DFT results

With PBE, we obtain for intermetallic Ru3PtPdNi (space group Pmm2, #25) ((001)-plane biaxial strain: +1%) a lattice parameter a of 2.719 Å, a unit-cell edge length b of 3.897 Å, a cell length c of 7.954 Å, a density ρ of 13.07 g/cm^3, an average nearest-neighbor distance of 2.556 Å and a shortest bond length from Pd to its first coordination sphere of 2.585 Å.
Calculations on tantalum vanadium nitride (TaVN2) (space group P-6m2, #187) (under 12 GPa) with LDA yield a volume per atom of 9.1 Å³/atom.
Calculations on a sheet of SnZnSSe (+2% uniaxial strain in its plane, at right angles to a shortest lattice vector, other dimensions held) with HSE06 (remark: doubtful) yield an electron affinity (EA) of 4.49 eV.
Calculations on magnesium zinc oxide (Mg2ZnO3) (space group P-3m1, #164) with PET-MAD-S 1.6 (machine-learned potential) yield a volume per atom of 9.5 Å³/atom.
With PBEsol, we obtain for AgAuSn (space group I4/mmm) (-1.5% uniaxial strain along [110]) (remark: doubtful) a ΔE vs. the undeformed cell of 1.318 meV atom⁻¹.
Experiment gives GeS (Pnma) a volume of 20.48 Å³/atom (diffraction). With optB88-vdW, we obtain for GeS (space group F-43m) a volume per atom of 28.7 Å³/atom.
When Mg3Sb2 (P-3m1) is measured, the formation enthalpy is -300.1 kJ/mol. With r²SCAN+D3(BJ), we obtain for Mg3Sb2 (space group P-3m1) an E_form of -0.48 eV atom⁻¹.
With PBEsol, we obtain for lead zirconium titanium oxide (Pb3ZrTi2O9) (space group P4mm, #99) ((001)-plane biaxial strain: +1%) a hole effective mass (harmonic mean over directions) of 0.511 m_e, a ΔE vs. the undeformed cell of 1.408 meV atom⁻¹ and an average of the two in-plane principal stresses (tension taken as positive) of 1.825 GPa.
With LDA, we obtain for titanium arsenide (TiAs) (space group Fm-3m, #225) (remark: doubtful: it includes the strain energy of another functional's geometry) a relative energy vs. the P63/mmc polymorph of 104.0 meV atom⁻¹.
Calculations on a sheet of CoCl2 with PBE yield a calculated energy gap of 0.39 eV.
With PBE, we obtain for ordered Cd0.5Hg0.5S0.5Se0.5 (space group Pmm2, #25) an E_form of -0.39 eV atom⁻¹.
With PBEsol, we obtain for calcium aluminum zirconium oxide (CaAl2ZrO6) (space group P4/mmm, #123) a density ρ of 4.797 g/cm^3, an average nearest-neighbor distance of 1.968 Å, a lattice parameter a of 3.641 Å, a cell length c of 7.343 Å and an average distance from the Ca site to its 12 nearest neighbors of 2.685 Å.
With PBE, we obtain for AlGaP2 (space group P-4m2) an E_form of -0.52 eV atom⁻¹.
Calculations on ordered AlP0.5As0.5 (space group Pm, #6) with PET-OMAD-S (machine-learned potential) yield a volume per atom of 21.6 Å³/atom.
With GW (G0W0 from PBE), we obtain for barium hafnium oxide (Ba2HfO4) (space group I4/mmm, #139) a calculated minimum direct energy gap of 4.884 eV.
Calculations on ordered Ta0.5Nb0.5P (space group Pmm2, #25) (+1.6% [010] uniaxial strain, lateral dimensions fixed) with PBE (remark: doubtful) yield an average vF of 3.273 10⁵ m/s.
Calculations on MgSnCSe (space group R3m, #160) (under uniaxial strain of -1.6% in the [11-20] direction) with PBEsol yield a volume per atom of 21.5 Å³/atom.
With WC, we obtain for hafnium mononitride (HfN) (space group Fm-3m, #225) (keeping the TiN lattice) an electronic density of states near the Fermi level (within about 0.2 eV) of 0.246 states/eV per atom and an average vF of 12.80 10⁵ m/s.
With r2SCAN, we obtain for yttrium lutetium oxide (YLuO3) (space group P-3m1, #164) a hole effective mass (harmonic mean over directions) of 0.962 m_e.
Calculations on ZnSiN2 (space group R-3m) with PBE (remark: without LO-TO splitting) yield an ω_max(Γ) of 704 1/cm.
With PBEsol, we obtain for V2W2CN3 (space group Pmm2, #25) ((001)-plane biaxial strain: +2%) a longest center-to-vertex distance in the W coordination polyhedron of 2.176 Å and a (001) out-of-plane strain of -1.080 %.
With optB88-vdW, we obtain for InAl2BP4 (space group P3m1, #156) (under uniaxial strain of +1.5% in the [0001] direction) a ΔE vs. the undeformed cell of 2.630 meV atom⁻¹ and a longitudinal stress in uniaxial tension (+) or compression (−) of 2.791 GPa.
With PBEsol, we obtain for ordered Hf0.5Zr0.25Ti0.25O2 (space group P-42m, #111) (remark: doubtful: it includes the strain energy of another functional's geometry) an E_form of -3.42 eV atom⁻¹.
Calculations on magnesium metagermanate (MgGeO3) (space group C2/m, #12) with GLLB-SC yield an effective mass of electrons of 0.39 m_e.
With LDA+U, we obtain for HfSnO4 (space group R-3m) a hole effective mass (harmonic mean over directions) of 1.103 m_e.
Calculations on platinum palladium telluride (PtPdTe4) (space group P21/c, #14) (under uniaxial strain of -1.2% in the [001] direction) with HSE06 yield a calculated energy gap of 0.00 eV.
As measured, InN (F-43m) has a highest zone-centre phonon of 457 cm⁻¹ (film, Raman scattering). With AM05, we obtain for wurtzite indium(III) nitride (-1.5% [0001] uniaxial strain, lateral dimensions fixed) (remark: without LO-TO splitting) an ω_max(Γ) of 570 1/cm.
Calculations on cesium gold indium chloride (Cs2AuInCl6) (space group Pmn21, #31) with PBE yield a density ρ of 3.913 g/cm^3, an average nearest-neighbor distance of 2.696 Å, a lattice parameter a of 4.138 Å, a unit-cell edge length b of 10.39 Å, a cell length c of 15.59 Å and an average first-shell bond length around the Cl site of 2.570 Å.
Calculations on ordered Sn0.5Si0.5O2 (space group Imm2, #44) with PBE yield an E_form of -1.86 eV atom⁻¹.
Calculations on W3N8 (space group Cmmm) (+1% biaxial strain in the (100) plane, other dimensions held) with PBE yield a calculated energy gap of 0.00 eV.
Experiment gives AlN (P63mc) a band gap of 6.2 eV (wurtzite, 298 K). Calculations on wurtzite aluminum nitride (space group P63mc, #186) with r2SCAN yield a calculated energy gap of 4.91 eV.
With PET-OMat-S (machine-learned potential), we obtain for nickel indium bismuth antimonide (Ni6In2BiSb) (space group Pmm2, #25) a bulk elastic modulus of 117 GPa.